Calculated properties

CsLiCdO2 (space group P-1), (010) surface, 16.9 Å film
functional: r²SCAN
calculated smallest direct gap: 1.783 eV

monoclinic RhPoAt (space group C2/m)
functional: TASK
calculated smallest direct gap: 0.605 eV

orthorhombic calcium arsenide CaAs2 (space group Pnma), (0 1 0) face, 9.4 Å thin film
functional: HSE
calculated smallest direct gap: 1.385 eV

monoclinic tin chloride SnCl2 (space group C2/m), 2D form, 2L
functional: HSE
calculated smallest direct gap: 3.483 eV
hole mass (harmonic mean over directions): 1.623 m_e
lab value: bulk SnCl2 (Pnma): band gap 3.9 eV (300 K, diffuse reflectance)

ZrNbNO3 (space group P21), (100) surface, 5.0 Å film
functional: HISS
calculated smallest direct gap: 4.433 eV

tetragonal cesium silver bromide CsAgBr2 (space group P4/nmm), (0 0 1) face, 10.1 Å thin film
functional: GW (G₀W₀@PBEsol)
calculated smallest direct gap: 4.495 eV

trigonal InGaSSe (space group P3m1), 2D form, 4L
functional: rVV10
calculated smallest direct gap: 0.354 eV

pyrite-type FeTe2 (space group Pa-3), (001) surface, 6.2 Å film
functional: HSE
calculated smallest direct gap: 1.859 eV

rhombohedral KInSbH (space group R3m), (11-20) face, 6.8 Å thin film
functional: HSE
calculated smallest direct gap: 1.232 eV

rhombohedral SrLaAsS (space group R3m), (11-20) face, 6.5 Å thin film
functional: N12-SX
calculated smallest direct gap: 1.001 eV

orthorhombic zinc phosphide ZnP2 (space group Pna21), (1 0 0) face, 13.8 Å thin film
functional: r²SCAN
calculated smallest direct gap: 1.875 eV
lab value: bulk ZnP2 (P43212): smallest direct gap 2.46 eV (at an unstated temperature)

orthorhombic strontium nitride SrN6 (space group Fddd), (0 1 0) face, 5.7 Å thin film
functional: HSE
calculated smallest direct gap: 5.325 eV

tetragonal thallium gallium selenide TlGaSe2 (space group I4/mcm), (1 0 0) face, 4.0 Å thin film
functional: HSE
calculated smallest direct gap: 1.462 eV

tetragonal silver bismuth fluoride AgBiF4 (space group P4/mmm), (1 0 1) face, 13.0 Å thin film
functional: optB86b-vdW
calculated smallest direct gap: 2.213 eV

monoclinic cadmium mercury zinc sulfide CdHg4ZnS6 (space group Cm), (0 1 0) face, 18.4 Å thin film
functional: r2SCAN+SOC
calculated smallest direct gap: 0.862 eV

monoclinic Mo2SSe2Te (space group Cm), 2D form, 2L
functional: HSE06+D3
calculated smallest direct gap: 1.679 eV

Ga3NP2 (space group Imm2), (010) surface, 16.4 Å film
functional: LDA
calculated smallest direct gap: 0.214 eV

trigonal ordered GaTe0.5S0.5 (space group P-3m1), 2D form, 4L
functional: HSE06+D3
calculated smallest direct gap: 1.543 eV
hole mass (harmonic mean over directions): 0.188 m_e

wurtzite CdO (space group P63mc), (11-20) surface, 5.4 Å film
functional: HSEsol
calculated smallest direct gap: 2.075 eV
lab value: bulk CdO (Fm-3m): smallest direct gap 2.2 eV

tetragonal HfGeO4 (space group P-421m), (1 0 0) face, 11.6 Å thin film
functional: HSE
calculated smallest direct gap: 4.841 eV

cotunnite HfO2 (space group Pnma), (0 1 0) face, 4.9 Å thin film
functional: GGA-PBEsol
calculated smallest direct gap: 4.652 eV
lab value: bulk HfO2 (monoclinic, P21/c): smallest direct gap 5.61 eV (powder, 300 K, diffuse reflectance)

rhombohedral mercury bismuth arsenide HgBiAs (space group R3m), (11-20) face, 6.0 Å thin film
functional: HSE
calculated smallest direct gap: 0.477 eV

monoclinic cadmium zinc oxide CdZn2O3 (space group Cc), (0 1 0) face, 15.1 Å thin film
functional: HSE
calculated smallest direct gap: 1.942 eV

rhombohedral copper tin bromide Cu2SnBr6 (space group R-3), 2D form, 2L
functional: HSE06+D3
calculated smallest direct gap: 1.710 eV

orthorhombic calcium hafnium oxide Ca2HfO4 (space group Pbam)
functional: LDA
calculated smallest direct gap: 3.764 eV

cubic potassium sodium phosphide KNa2P (space group Fm-3m)
functional: HSE12s
calculated smallest direct gap: 1.679 eV
hole mass (harmonic mean over directions): 0.390 m_e

monoclinic In2Ga2P3As (space group Cm), (0 1 0) face, 6.0 Å thin film
functional: HISS
calculated smallest direct gap: 1.984 eV

monoclinic ScSeS (space group C2/m), (1 1 0) face, 14.5 Å thin film
functional: vdW-DF3-opt2
calculated smallest direct gap: 0.750 eV

MgZnTe2 (space group Pnma), (001) surface, 11.5 Å film
functional: N12-SX
calculated smallest direct gap: 2.649 eV

Sr2GaSbP (space group P21/m), (010) surface, 8.8 Å film
functional: GGA-PBEsol
calculated smallest direct gap: 0.643 eV

tetragonal ordered In0.5Ga0.5As (space group P-4m2), (1 0 0) face, 14.5 Å thin film
functional: AM05
calculated smallest direct gap: 0.603 eV
lab value: bulk In0.5Ga0.5As (alloy, F-43m): band gap 0.81 eV

monoclinic indium aluminum antimonide InAl2Sb3 (space group Cc), (0 1 0) face, 20.0 Å thin film
functional: HLE17
calculated smallest direct gap: 1.281 eV